With DFT-PBEsol, we obtain for NaCl-type LiH a VRH shear modulus G of 45.67 GPa, a Hill Young's modulus EH of 97.52 GPa, an elastic constant C11 of 92.22 GPa, an elastic constant C12 of 10.27 GPa and an elastic constant C44 of 49.10 GPa. Measurements on it find a shear modulus of 35.9 GPa (polycrystal, 298 K, 6Li isotope, ultrasound), a Young's modulus of 79.3 GPa (polycrystal, 298 K, 7Li isotope, Voigt average of single-crystal constants, ultrasound), a C11 of 67.2 GPa (single crystal, 298 K, 7Li isotope, adiabatic), a C12 of 14.76 GPa (single crystal, 298 K, natural Li isotopes, adiabatic) and a C44 of 46.2 GPa (NaCl type, single crystal, 298 K, 7Li isotope, ultrasonic). With PET-OMAD-S (machine-learned potential), we obtain for Sr4Te3S (space group Pm-3m) a VRH shear modulus G of 23.64 GPa, a Hill Young's modulus EH of 59.71 GPa, a maximum zone-centre vibrational frequency of the computational cell of 149.4 cm-1, a ΔH_mix relative to SrS (Fm-3m) and SrTe (Fm-3m) of 66.00 meV/atom, a Poisson's ratio (Voigt–Reuss–Hill average) of 0.263 and an aggregate compressional wave velocity VP of 3.958 km/s. Calculations on AlWN2 (space group P3m1) with PET-OMat-S (machine-learned potential) yield a VRH shear modulus G of 87.92 GPa, a Hill Young's modulus EH of 234.5 GPa, an elastic constant C11 of 333.6 GPa, an elastic constant C12 of 184.9 GPa, an elastic constant C13 of 149.6 GPa and an elastic constant C33 of 495.6 GPa. With PET-OMAD-S (machine-learned potential), we obtain for TaAs2 (space group I4/mmm) a VRH shear modulus G of 84.14 GPa, a Hill Young's modulus EH of 211.3 GPa, an elastic constant C11 of 236.2 GPa, an elastic constant C12 of 117.8 GPa, an elastic constant C13 of 77.71 GPa and an elastic constant C33 of 279.2 GPa. Calculations on WZrN (space group P3m1) with PET-OMat-S (machine-learned potential) yield a VRH shear modulus G of 89.37 GPa, a Hill Young's modulus EH of 236.5 GPa, an elastic constant C11 of 365.6 GPa, an elastic constant C12 of 121.2 GPa, an elastic constant C13 of 161.1 GPa and an elastic constant C33 of 393.6 GPa. Calculations on chalcopyrite AlCuSe2 with PET-OMAD-S (machine-learned potential) yield a VRH shear modulus G of 26.76 GPa, a Hill Young's modulus EH of 71.24 GPa, an elastic constant C11 of 91.79 GPa, an elastic constant C12 of 58.40 GPa, an elastic constant C13 of 60.06 GPa and an elastic constant C33 of 91.28 GPa. Calculations on ScInAl2N4 (space group R3m) with PET-MAD-S 1.6 (machine-learned potential) yield a VRH shear modulus G of 144.6 GPa, a Hill Young's modulus EH of 358.4 GPa, an elastic constant C11 of 449.2 GPa, an elastic constant C12 of 151.9 GPa, an elastic constant C13 of 86.26 GPa and an elastic constant C33 of 516.8 GPa. Calculations on antifluorite Li2S (at a pressure of 15 GPa) with PET-OMAD-S (machine-learned potential) yield a VRH shear modulus G of 49.02 GPa, a Hill Young's modulus EH of 123.7 GPa, an elastic constant C11 of 143.6 GPa, an elastic constant C12 of 58.21 GPa, an elastic constant C44 of 53.74 GPa and a Poisson's ratio (Voigt–Reuss–Hill average) of 0.262. Calculations on GaBNP (space group P3m1) with PET-OMAD-S (machine-learned potential) yield a VRH shear modulus G of 109.5 GPa, a Hill Young's modulus EH of 267.5 GPa, an elastic constant C11 of 315.2 GPa, an elastic constant C12 of 87.12 GPa, an elastic constant C13 of 53.32 GPa and an elastic constant C33 of 425.5 GPa. Calculations on zinc-blende SnC (space group F-43m) with DFT-PBEsol yield a VRH shear modulus G of 87.99 GPa, a Hill Young's modulus EH of 216.8 GPa, an elastic constant C11 of 210.0 GPa, an elastic constant C12 of 97.04 GPa, an elastic constant C44 of 118.5 GPa and a maximum zone-centre vibrational frequency of the computational cell of 629.9 cm-1. Calculations on 3R-RhCuO2 with PET-OMAD-S (machine-learned potential) yield a VRH shear modulus G of 35.89 GPa, a Hill Young's modulus EH of 100.9 GPa, an elastic constant C11 of 208.1 GPa, an elastic constant C12 of 117.3 GPa, an elastic constant C13 of 170.4 GPa and an elastic constant C33 of 415.3 GPa. Calculations on Rb6TeSe2 (space group Immm) with PET-OMAD-S (machine-learned potential) yield a VRH shear modulus G of 6.05 GPa, a Hill Young's modulus EH of 15.83 GPa, a maximum zone-centre vibrational frequency of the computational cell of 99.16 cm-1, a ΔH_mix relative to Rb2Se (Fm-3m) and Rb2Te (Fm-3m) of 4.765 meV/atom, a Poisson's ratio (Voigt–Reuss–Hill average) of 0.308 and an aggregate compressional wave velocity VP of 2.568 km/s. Calculations on Mg3Sb2 (space group P-3m1) with DFT-PBEsol yield a VRH shear modulus G of 18.96 GPa, a Hill Young's modulus EH of 49.92 GPa, an elastic constant C11 of 76.40 GPa, an elastic constant C12 of 39.54 GPa, an elastic constant C13 of 23.98 GPa and an elastic constant C33 of 81.60 GPa. When it is measured, the shear modulus is 15.7 GPa (resonant ultrasound spectroscopy) and the Young's modulus is 41 GPa (approximate value). With SevenNet-0 (machine-learned potential), we obtain for WHfN (space group P3m1) a VRH shear modulus G of 75.88 GPa, a Hill Young's modulus EH of 206.9 GPa, an elastic constant C11 of 340.7 GPa, an elastic constant C12 of 190.6 GPa, an elastic constant C13 of 198.0 GPa and an elastic constant C33 of 435.8 GPa. Calculations on Y2SeS (space group P4/mmm) with PET-OMAD-S (machine-learned potential) yield a VRH shear modulus G of 33.68 GPa, a Hill Young's modulus EH of 90.38 GPa, a maximum zone-centre vibrational frequency of the computational cell of 259.4 cm-1, a ΔH_mix relative to YS (Fm-3m) and YSe (Fm-3m) of 21.93 meV/atom, a Poisson's ratio (Voigt–Reuss–Hill average) of 0.342 and an aggregate compressional wave velocity VP of 5.031 km/s. With PET-OMAD-S (machine-learned potential), we obtain for SnPb3Te4 (space group Pm-3m) a VRH shear modulus G of 20.96 GPa, a Hill Young's modulus EH of 54.24 GPa, a maximum zone-centre vibrational frequency of the computational cell of 78.87 cm-1, a ΔH_mix relative to PbTe (Fm-3m) and SnTe (Fm-3m) of 3.310 meV/atom, a Poisson's ratio (Voigt–Reuss–Hill average) of 0.294 and an aggregate compressional wave velocity VP of 3.017 km/s.